| compound | space group | system | functional | result | experiment |
|---|---|---|---|---|---|
| triclinic C₁₀H₂₀N₆NiO₈S₂ | P1̄, #2 | - | rVV10 | volume 9.1 Å³/atom | volume 9.36 Å³/atom (293 K, diffraction) |
| LaNi4Pb | Cmmm | - | PBEsol+DMFT | largest lasting moment of a d shell in the paramagnet 0.118 μB; largest instantaneous moment of a d shell 1.010 μB; mass enhancement of the quasiparticles 1.518 | - |
| cubic Cs₂WBr₆ | Fm3̄m, #225 | - | PBEsol+U | density of states within about 0.2 eV of the Fermi level 1.209 states/eV per atom; shear modulus (Hill average) 6.67 GPa; Young's modulus (Hill average) 16.98 GPa; elastic constant C11 18.91 GPa; elastic constant C12 9.23 GPa; elastic constant C44 8.27 GPa | - |
| C14H18Br2At2N2 | P-1 | +1.5% uniaxial strain along [100] | r2SCAN meta-GGA | calculated band gap 2.67 eV | - |